First-principles data

| crystal | symmetry | case | observed | theory | remark | result |
|---|---|---|---|---|---|---|
| corundum-type V2O3 | R-3c | +3% uniaxial strain along [11-20], other dimensions held | - | PBEsol | - | net spin moment 0.44 μB/atom |
| HgMgS2 | Cm, No. 8 | +2% biaxial strain in the (001) plane | - | r2SCANh | - | calculated Eg 2.01 eV |
| Mg6Rh2Pt | P-3m1 | +2% biaxial strain in the (0001) plane, other dimensions held | - | r2SCAN | - | power reflection coefficient at 589 nm 53.41 %; index of refraction at 589 nm 2.302; k (589 nm) 2.976; index of refraction at 193 nm 0.926; k (193 nm) 1.572 |
| Rh5Y2P2 | P4/mmm, No. 123 | - | - | PET-OMat-S (machine-learned potential) | - | elastic modulus C44 88.81 GPa; VRH Poisson's ratio 0.261; longitudinal acoustic velocity (polycrystalline average) 5.398 km/s; transverse wave speed cT in a polycrystalline solid 3.070 km/s; Debye temperature ΘD from the average sound velocity 400.6 K |
| montroydite (HgO) | Pnma | -2.4% uniaxial strain along [010] | unstrained HgO (Pnma): band gap = 1.9 eV (powder) | rev-vdW-DF2 | - | calculated Eg 0.93 eV |
| CuFeHf4P2 | Pm, No. 6 | +2% uniaxial strain along [001] | - | r2SCAN | - | density of states N(E) averaged over approximately EF ± 0.2 eV 0.560 states/eV per atom; strain energy Es 3.665 meV atom⁻¹; uniaxial stress (tension positive) 3.704 GPa |
| GaAl3Ni4Mn4Nb4 | P-43m, No. 215 | - | - | r2SCAN | - | ΔHf -0.20 eV per atom |
| Zn3CdSe4 | P-4m2, No. 115 | - | - | BLYP | - | elastic modulus C33 72.72 GPa; elastic modulus C44 24.83 GPa; VRH Poisson's ratio 0.333; longitudinal acoustic velocity (polycrystalline average) 4.012 km/s; transverse wave speed cT in a polycrystalline solid 2.006 km/s; Debye temperature ΘD from the average sound velocity 226.4 K |
| Sn4SSe6Te | P3m1, No. 156 | +4.5% uniaxial strain along [11-20], other dimensions held | - | LDA | - | density of states N(E) averaged over approximately EF ± 0.4 eV 0.175 states/eV per atom |
| NiCo | Pm-3m, No. 221 | - | - | r2SCAN | - | theoretical density 8.902 g/cm^3; average distance from each atom to its closest neighbor 2.424 Å; cell length a 2.800 Å; d_min(Ni–any atom) 2.424 Å |
| Ti3IrNi3Si5 | R3m | -1% biaxial strain in the (0001) plane | - | r2SCAN | - | cell length a 3.856 Å; c 40.72 Å; theoretical density 6.199 g/cm^3; average distance from each atom to its closest neighbor 2.366 Å; smallest first-neighbour distance of silicon 2.298 Å; first-shell Si bond distance (max.) 3.017 Å |
| Pd3ScMg2 | P4/mmm, No. 123 | - | - | r2SCAN | without LO-TO splitting | highest optical phonon frequency at Γ 302 cm⁻¹ |